Lu₆Fe₇Cu₁₆ (Fm-3m, No. 225) by DFT-PBE → a-axis lattice constant 12.01 Å
SnSi₂CGe₂ (P3m1, No. 156) by DFT (LDA) (remark: doubtful: it includes the strain energy of another functional's geometry) → formation energy 0.47 eV per atom
Ba₂ZrSnO₆ (P4/mmm, No. 123), biaxially strained by +1% in the (001) plane, cell otherwise fixed by rSCAN → hole effective mass (harmonic mean over directions) 1.276 m₀
TaSe2 (R-3m) by DFT (LDA) → volume 20.8 Å³ per atom; vs measured: TaSe2 (P63/mmc): volume 21.67 Å³/atom (diffraction)
Co₅Ru₃ (P-6m2, No. 187) by PW91 → total magnetic moment per atom 1.03 μ_B/atom
TiAlC₂ (P4/mmm, No. 123) by DFT-PBE → average DOS within approximately ±0.2 eV of the Fermi level 0.524 states/eV per atom, mean carrier speed at the Fermi energy 4.259 10⁵ m/s
TaVO₅ (P2/m, No. 10), (001)-plane biaxial strain: +1% by PET-MAD-S 1.6 (machine-learned potential) (remark: doubtful: it relaxed to a cell whose proportions differ from the given one's by over 8%) → total energy per atom referenced to zero strain 0.589 meV atom⁻¹, average in-plane stress (σ_xx + σ_yy)/2 (tensile > 0) 0.599 GPa
ordered Ge₁.₅Si₁.₅N₄ (Pm, No. 6), ε_[001] = -1%, uniaxial by DFT (r2SCAN) → calculated electronic band gap 3.74 eV